At the DFT (r2SCAN) level, Ba2PtIrO6 (C2/m) shows a total magnetic moment per atom of 0.00 Bohr magnetons per atom.
According to r2SCAN+SOC, FeNiP (P4/nmm) has a mL(Fe) with spins along the c direction of 0.044 Bohr magnetons and a local orbital moment on Fe for spin quantisation along the a axis of 0.035 Bohr magnetons.
At the DFT (r2SCAN) level, Au-197 Moessbauer spectrometry of Sc4Pd2CuAu (R-3m) shows a ΔEQ(Au) of -0.17 mm/s, a zz component of the Au electric-field-gradient tensor in its principal axis system of -1.58 ×10²¹ V/m² and an electric field gradient asymmetry η at the gold nucleus of 0.00.
According to r2SCAN+rVV10, CuInTe2 (Pmn21) has a Cu RMS displacement per axis at 0 K of 0.053 Å, an In RMS displacement per axis at 0 K of 0.045 Å and a Te RMS displacement per axis at 0 K of 0.041 Å.
At the DFT (r2SCAN) level, Cu2MgSiSeS3 (Cm) shows a Cu RMS displacement per axis at 298 K of 0.125 Å, a Mg RMS displacement per axis at 298 K of 0.115 Å, a Si RMS displacement per axis at 298 K of 0.085 Å, a Se RMS displacement per axis at 298 K of 0.095 Å and a S RMS displacement per axis at 298 K of 0.094 Å.
According to hybrid DFT (HSE06), Ag4BiF8 (R-3m) has a maximum absolute local magnetic moment on Ag (atomic-sphere integration) of 0.23 Bohr magnetons and a maximum absolute local magnetic moment on F (atomic-sphere integration) of 0.12 Bohr magnetons.
At the r2SCAN+SOC level, NbMnSn4 (P6222) shows a mL(Mn) with spins along the c direction of 0.037 Bohr magnetons and a local orbital moment on Mn for spin quantisation along the a axis of 0.021 Bohr magnetons.
According to r2SCAN+rVV10 and r2SCAN, MgCdTe2 (Pmc21) has a m* (hole polaron) of 1.4 m_0.
According to HSE06+SOC, MnAlSi (Pnma) has an intrinsic carrier density at 900 K of 3e+15 per cm³.
At the r2SCAN+SOC level, RhPd3Pt2 (P4/mmm) shows a mL(Rh) with spins along the c direction of 0.107 Bohr magnetons, a mL(Pt) with spins along the c direction of 0.079 Bohr magnetons, an orbital moment μL of Rh with magnetisation parallel to [110] of 0.104 Bohr magnetons and an orbital moment μL of Pt with magnetisation parallel to [110] of 0.113 Bohr magnetons.
According to DFT (r2SCAN), Ba3Mg2Ga4 (C2/m) has a resistivity–mean free path product along the worst axis of 71.5 ×10⁻¹⁶ Ω m².
According to r2SCAN+SOC, Fe3Co (P21/m) has an orbital moment μL of Co with magnetisation parallel to [3 0 −4] of 0.077 Bohr magnetons and a m_orb(Co) for M ∥ [1 0 0.07] of 0.073 Bohr magnetons.
At the r2SCAN+rVV10 level, the 197Au Mössbauer spectrum of KMgAuTe2 (Cmme) shows a ΔEQ(Au) of -4.87 mm/s, a zz component of the Au electric-field-gradient tensor in its principal axis system of -44.6 ×10²¹ V/m² and an electric field gradient asymmetry η at the gold nucleus of 0.43.
At the r2SCAN with HSE06 band edges level, Nb_W in Sr2CaWO6 (I4/m) (in the growth that favours it most) (remark: The perfect crystal gains by a distortion that a defect or a carrier set off in another calculation, so it is probably unstable at 0 K, and these numbers are for the undistorted form) shows a defect formation energy at mid-gap of 0.31 eV.
At the r2SCAN+SOC level, Ti4CrZn3 (P4/mmm) shows a mL(Cr) with spins along the c direction of -0.008 Bohr magnetons and a local orbital moment on Cr for spin quantisation along the a axis of -0.007 Bohr magnetons.
According to hybrid DFT (HSE06), RbCr2HfO8 (C2/m) has a maximum absolute local magnetic moment on Cr (atomic-sphere integration) of 0.74 Bohr magnetons.
At the r2SCAN+rVV10 level, C15H15F3O (P21) shows a mean Bader effective charge QB of C of 0.17 e and a mean Bader effective charge QB of H of 0.04 e.
At the HSE06+SOC level, holes in LuN (Fm-3m) shows an absolute Seebeck coefficient S(T = 300 K) at doping level N = 1e+18 cm⁻³ of 448 uV/K, an absolute Seebeck coefficient S(T = 300 K) at doping level N = 1e+19 cm⁻³ of 255 uV/K, an absolute Seebeck coefficient S(T = 300 K) at doping level N = 1e+20 cm⁻³ of 104 uV/K and an absolute Seebeck coefficient S(T = 300 K) at doping level N = 1e+21 cm⁻³ of 35 uV/K.
As measured, Hf5Sn3 (P63/mcm) has a volume of 21.79 Å³/atom (diffraction). At the MS2 level, Hf5Sn3 (P63/mcm) shows a mean atomic volume of 21.3 Å³/atom.
According to DFT (r2SCAN), Ni2Rh9Ir (P4/mmm) has a zz component of the Ir electric-field-gradient tensor in its principal axis system of -1.07 ×10²¹ V/m² and an electric field gradient asymmetry η at the iridium nucleus of 0.00.
According to r2SCAN+rVV10 with HSE06 band edges, the Pd4Se(110) (P-421c)/PoO2(110) (Fm-3m) interface (remark: this method failed a lab check: a barrier's change between two metals on one substrate) has a Schottky barrier Φn of 0.02 eV.
At the DFT (r2SCAN) level, MgNb4O10 (P1) shows a square root of the a-axis mean-square displacement of Mg at 298 K of 0.073 Å, a root mean square displacement (RMSD) of Mg along the crystallographic b axis at 298 K of 0.074 Å, a u_rms of Mg along c at 298 K of 0.078 Å, a square root of the a-axis mean-square displacement of Nb at 298 K of 0.058 Å, a root mean square displacement (RMSD) of Nb along the crystallographic b axis at 298 K of 0.057 Å and a u_rms of Nb along c at 298 K of 0.060 Å.
According to DFT (r2SCAN), CeCuSn (P63/mmc) has an imaginary part of the interband dielectric function at 0.5 eV of 13, an imaginary part of the interband dielectric function at 0.75 eV of 13, an imaginary part of the interband dielectric function at 1 eV of 40, an imaginary part of the interband dielectric function at 1.25 eV of 32, an imaginary part of the interband dielectric function at 1.5 eV of 27 and an imaginary part of the interband dielectric function at 2 eV of 14.
According to DFT (r2SCAN), Ti3Ir2Ge3 (P-62m) has a zz component of the Ir electric-field-gradient tensor in its principal axis system of 9.68 ×10²¹ V/m² and an electric field gradient asymmetry η at the iridium nucleus of 0.09.